Simulation summary

Within GGA-PBEsol, zinc-blende GaAs is found to have a Voigt–Reuss–Hill shear modulus of 43.27 GPa, an E_Hill of 107.6 GPa, an elastic modulus C11 of 109.8 GPa, an elastic modulus C12 of 49.69 GPa and an elastic modulus C44 of 55.21 GPa. Experiment gives it a shear modulus of 47 GPa (polycrystal, 298 K), a Young's modulus of 117 GPa, a C11 of 118.77 GPa (β-ZnS type, single crystal, 298 K), a C12 of 53.2 GPa (zincblende, single crystal, pure) and a C44 of 59.4 GPa (zinc blende, 300 K).
rock-salt SnTe [Fm-3m] (at 1.5 GPa) was studied in PET-OMAD-S (machine-learned potential), where its Voigt–Reuss–Hill shear modulus equals 22.05 GPa, its E_Hill equals 57.60 GPa, its elastic modulus C11 equals 139.6 GPa, its elastic modulus C12 equals 4.51 GPa, its elastic modulus C44 equals 7.96 GPa and its isotropic Poisson ratio (VRH) equals 0.306. When SnTe (Fm-3m) at ambient pressure is measured, the shear modulus is 19.7 GPa (ultrasonic pulse echo), the Young's modulus is 51.2 GPa (ultrasonic pulse echo), the C11 is 112.5 GPa (298 K), the C12 is 7.5 GPa (298 K) and the Poisson's ratio is 0.3 (ultrasonic pulse echo). When SnTe (rock salt, Fm-3m) at ambient pressure is measured, the C44 is 11.33 GPa (300 K).
Within GGA-PBEsol, α-GeTe [R3m] (-1.2% biaxial strain in the (0001) plane) is found to have a Voigt–Reuss–Hill shear modulus of 35.59 GPa, an E_Hill of 85.01 GPa, an elastic modulus C11 of 112.5 GPa, an elastic modulus C12 of 21.95 GPa and an elastic modulus C13 of 27.29 GPa. When unstrained GeTe (R3m) is measured, the shear modulus is 23.4 GPa (ultrasonic pulse-echo time of flight). When unstrained GeTe (rhombohedral, R3m) is measured, the Young's modulus is 58.5 GPa (ceramic, 300 K, derived from ultrasonic sound velocities).
Within GGA-PBEsol, BaPd [Cmcm] is found to have a Voigt–Reuss–Hill shear modulus of 14.92 GPa, an E_Hill of 39.25 GPa, an isotropic Poisson ratio (VRH) of 0.315, an isotropic aggregate V_P of 2.809 km/s, a speed of sound (shear waves, polycrystal) of 1.459 km/s and a Debye characteristic temperature from elastic data of 158.4 K.
Within PET-OMAD-S (machine-learned potential), NiRu [P4/mmm] is found to have a Voigt–Reuss–Hill shear modulus of 126.7 GPa, an E_Hill of 329.0 GPa, an elastic modulus C11 of 410.6 GPa, an elastic modulus C12 of 216.0 GPa, an elastic modulus C13 of 210.1 GPa and an elastic modulus C33 of 364.4 GPa.
Within GGA-PBEsol, B1 PbTe is found to have a Voigt–Reuss–Hill shear modulus of 27.38 GPa, an E_Hill of 68.31 GPa, an elastic modulus C11 of 126.5 GPa, an elastic modulus C12 of 4.37 GPa and an elastic modulus C44 of 14.93 GPa. Experiment gives PbTe (Fm-3m) a shear modulus of 22.6 GPa, a Young's modulus of 56.9 GPa, a C11 of 105.3 GPa (single crystal, 300 K), a C12 of 7.7 GPa (altaite, 298 K) and a C44 of 13.43 GPa (single crystal, 303.2 K).
zinc-blende GaSb [F-43m] was studied in GGA-PBEsol, where its Voigt–Reuss–Hill shear modulus equals 31.01 GPa, its E_Hill equals 77.46 GPa, its elastic modulus C11 equals 80.68 GPa, its elastic modulus C12 equals 36.80 GPa, its elastic modulus C44 equals 39.10 GPa and its isotropic Poisson ratio (VRH) equals 0.249. As measured, GaSb (F-43m) has a shear modulus of 34.2 GPa (isotropic average of measured elastic constants), a Young's modulus of 76 GPa (cubic, 298 K), a C11 of 88.3 GPa (zincblende, 300 K), a C12 of 40.3 GPa (cubic), a C44 of 43.22 GPa (cubic) and a Poisson's ratio of 0.3 (sphalerite).
InScN2 [P-4m2] was studied in PET-OMat-S (machine-learned potential), where its Voigt–Reuss–Hill shear modulus equals 45.62 GPa, its E_Hill equals 122.1 GPa, its elastic modulus C11 equals 214.3 GPa, its elastic modulus C12 equals 63.15 GPa, its elastic modulus C13 equals 103.4 GPa and its elastic modulus C33 equals 161.9 GPa.
Within rigid-ion Morse (force field), SrMgO2 [P4/mmm] is found to have a Voigt–Reuss–Hill shear modulus of 54.96 GPa, an E_Hill of 138.3 GPa, an isotropic Poisson ratio (VRH) of 0.259, an isotropic aggregate V_P of 6.285 km/s, a speed of sound (shear waves, polycrystal) of 3.586 km/s and a Debye characteristic temperature from elastic data of 492.5 K.
Within PET-OMAD-S (machine-learned potential), cristobalite-like BPO4 is found to have a Voigt–Reuss–Hill shear modulus of 59.75 GPa, an E_Hill of 131.9 GPa, an elastic modulus C11 of 143.8 GPa, an elastic modulus C12 of -38.52 GPa, an elastic modulus C13 of 41.99 GPa and an elastic modulus C33 of 153.8 GPa.
NaCdSi [P4/nmm] was studied in PET-MAD-S 1.6 (machine-learned potential), where its Voigt–Reuss–Hill shear modulus equals 14.24 GPa, its E_Hill equals 35.83 GPa, its elastic modulus C11 equals 39.79 GPa, its elastic modulus C12 equals 22.07 GPa, its elastic modulus C13 equals 15.94 GPa and its elastic modulus C33 equals 35.99 GPa.
Within PET-OMAD-S (machine-learned potential), IrCu [Pmmn] is found to have a Voigt–Reuss–Hill shear modulus of 100.0 GPa, an E_Hill of 263.2 GPa, an isotropic Poisson ratio (VRH) of 0.316, an isotropic aggregate V_P of 4.761 km/s, a speed of sound (shear waves, polycrystal) of 2.471 km/s and a Debye characteristic temperature from elastic data of 350.5 K.